Computed values

Sc2Ru3Ni3C2 [P-4m2] (+2% biaxial strain in the (001) plane) was studied in r²SCAN, where its atomic volume equals 13 Å3/atom.
Experimentally, TiGe2 (Fddd) has a volume of 15.97 Å³/atom (diffraction). C54 TiGe2 [Fddd] was studied in optB88-vdW, where its atomic volume equals 17 Å3/atom.
TiHfN [No. 31] was studied in GGA-PBEsol, where its atomic volume equals 14 Å3/atom.
Within DFT-LDA, AgSbPCl [No. 38] is found to have an atomic volume of 21 Å3/atom.
Within GGA-PBEsol, ZnAgCa [No. 12] ((001) plane strained biaxially by +1.5%) is found to have an atomic volume of 21 Å3/atom.
Zn4HgS5 [No. 160] was studied in Stillinger-Weber (force field), where its atomic volume equals 21 Å3/atom.
Within GFN1-xTB (tight binding), SnSi2Ge3 [No. 21] ((001) plane strained biaxially by -2%) is found to have an atomic volume of 24 Å3/atom.
Within rev-vdW-DF2, MgGeSn4O6 [No. 99] is found to have an atomic volume of 17 Å3/atom.
Within MACE-MPA-0 (machine-learned potential), Bi2TlRbO4 [No. 5] (+2% strain applied along the [100] axis) is found to have an atomic volume of 24 Å3/atom.
Within PET-MAD-S 1.6 (machine-learned potential), Al3As2Sb [No. 10] is found to have an atomic volume of 20 Å3/atom.
Within GGA-PBEsol, GaIn3P3As [No. 38] is found to have an atomic volume of 25 Å3/atom.
Within GGA-PBE, PbCsClI2 [No. 123] is found to have an atomic volume of 47 Å3/atom.